Co₃CeB₂ [P6/mmm, no. 191] by r²SCANh → unit cell dimension a 5.153 Å, lattice parameter c 2.896 Å [experiment: a = 5.057 Å (298 K)]
demicheleite-(Br) (BiSBr), geometry optimized at the r²SCAN+rVV10 level by G0W0 from r²SCAN → calculated lowest direct bandgap 3.07 eV [experiment: BiSBr (Pnma): smallest direct gap 2.03 eV (film, photothermal deflection spectroscopy)]
2-MnP4 [P-1], on the r2SCAN structure by CAM-B3LYP → calculated band gap 4.39 eV [experiment: MnP4 (monoclinic 8-layer (8L), C2/c): band gap 0.28 eV (single crystal, thermal gap, twice the resistivity activation energy, resistivity vs temperature)]
AuSe [C2/m] by B3LYP (remark: it relaxed far from the starting structure) → unit cell dimension a 20.088 Å, length of lattice vector b 3.746 Å, lattice parameter c 6.565 Å, angle β between lattice vectors a and c 95.35 degrees [experiment: a = 8.363 Å (powder X-ray diffraction, on the paper's own axes)]
VDyO₄ [I4₁/amd, no. 141] by AM05 → bulk modulus 136 GPa [experiment: bulk modulus 118 GPa (powder, high-pressure X-ray diffraction in boron nitride)]
SnGa₄Se₇ [Pc, no. 7], geometry optimized at the r²SCAN+rVV10 level by LC-ωPBE → calculated lowest direct bandgap 7.26 eV [experiment: band gap 2.55 eV (monoclinic, single crystal)]
rutile TiO₂ by vdW-DF2 → formation energy -3.36 eV atom⁻¹ [experiment: formation enthalpy -219 kcal/mol (rutile, 298 K)]
PbBiO2Cl [Cmcm] by PBE+D3 → formation energy -1.36 eV atom⁻¹
chalcopyrite CdSnAs2 [I-42d] by MS2 → elastic constant C33 72.0 GPa, elastic constant C44 31.5 GPa, elastic constant C66 31.4 GPa
huntite-type GdFe₃B₄O₁₂, cell and ions relaxed in r2SCAN+U by r²SCAN with its own U and V → local spin moment on Gd 6.90 μ_B
CsErZnSe3 [Cmcm] by HSE06+D3 → unit cell dimension a 4.052 Å, length of lattice vector b 15.514 Å, lattice parameter c 10.705 Å [experiment: a = 4.117, b = 15.816, c = 10.857 Å (153 K, diffraction, on the paper's own axes)]
Rb₂Zn₃Se₄O₁₂ [P2₁/c, no. 14] by HSE06 → calculated lowest direct bandgap 5.73 eV
1T-HfTe₂ [P3̄m1, no. 164] by rVV10 → vL 2.70 km s⁻¹, shear sound velocity 1.60 km s⁻¹, Debye temperature 163 K
hexagonal close-packed Tc by revPBE+D3 → unit cell dimension a 2.718 Å, lattice parameter c 4.350 Å [experiment: a = 2.74, c = 4.39 Å (hexagonal)]
wurtzite ZnO [P6₃mc, no. 186] by RPBE (remark: without LO-TO splitting) → highest Γ-point phonon frequency 492 cm⁻¹ [experiment: highest zone-centre phonon 551.7 cm⁻¹ (single crystal, 10 K, inelastic neutron scattering)]
Y3Ga5O12 [Ia-3d], on the r2SCAN structure by r²SCAN with spin-orbit coupling → calculated lowest direct bandgap 4.26 eV [experiment: optical gap 5.5 eV (295 K, absorption onset)]